Simulation summary

[DD-PBE0] melilite-type Ge2MnO7Sr2, Ge_Sr⁰ center, periodic cell with 48 atoms: computed largest Eg near the Fermi energy = 4.659 eV, computed E_LUMO − E_HOMO = 4.659 eV, net μ_spin per cell = 20 μ_B, largest on-site spin moment = 4.254 μ_B [expt.: undoped Ge2MnO7Sr2 (P-421m): band gap = 3.5 eV (powder, diffuse reflectance)]
[HSE06] Cd2S3SeZn2 (P2, monoclinic), I_Se center, 1 of 4 replaced: computed largest Eg near the Fermi energy = 2.127 eV, computed E_LUMO − E_HOMO = 0.000 eV
[HISS] delafossite silver indium oxide (R-3m, rhombohedral), Re_Ag center, 1 of 7 replaced: computed largest Eg near the Fermi energy = 0.664 eV, computed E_LUMO − E_HOMO = 0.664 eV, net μ_spin per cell = 4 μ_B [expt.: undoped AgInO2 (3-layer polytype, R-3m): band gap = 2.05 eV (powder, diffuse reflectance)]
[HSE06] Al3B2InP6 (P3m1, trigonal): computed largest Eg near the Fermi energy = 0.218 eV, computed E_LUMO − E_HOMO = 0.218 eV